Calculations on ZnO (Cmmm) with DFT (r2SCAN) yield a volume of 10.6 Å³/atom. When ZnO (P63mc) is measured, the volume is 11.80 Å³/atom (diffraction).
With r²SCAN+rVV10, we obtain for In2Co3P4 (#6) (remark: the magnetic order is undecided) a largest atomic moment of 0.32 μB, a magnetisation of 0.04 T and a size of the spin polarisation at Fermi level of 15 %.
Calculations on Mn4Ca3NaTe8 (#166) with DFT (r2SCAN) yield a largest atomic moment of 4.52 μB, a magnetisation of 0.49 T, a size of the spin polarisation at Fermi level of 100 % and a lead of parallel spins over the best other order of 4 meV per magnetic atom.
With AFQMC on cohesion (against r²SCAN), we obtain for LiAsN2 (#122) a correction by AFQMC to the cohesive energy of 0.11 eV per atom.
With DFT (r2SCAN), we obtain for Ca3Sc (Pbcm) a net magnetic moment of 0.16 μB/atom.
With DFT (r2SCAN), we obtain for RhSc2O5 (#63) a volume of 12.7 Å³/atom.
With r²SCAN+U, we obtain for RhScNiO5 (#158) a largest atomic moment of 1.59 μB, a magnetisation of 0.00 T and a size of the spin polarisation at Fermi level of 100 %.
With DFT (r2SCAN), we obtain for MgF2 (#224) a theoretical band gap of 7.13 eV. When MgF2 (P42/mnm) is measured, the optical gap is 11.8 eV (single crystal, approximate one-photon absorption edge).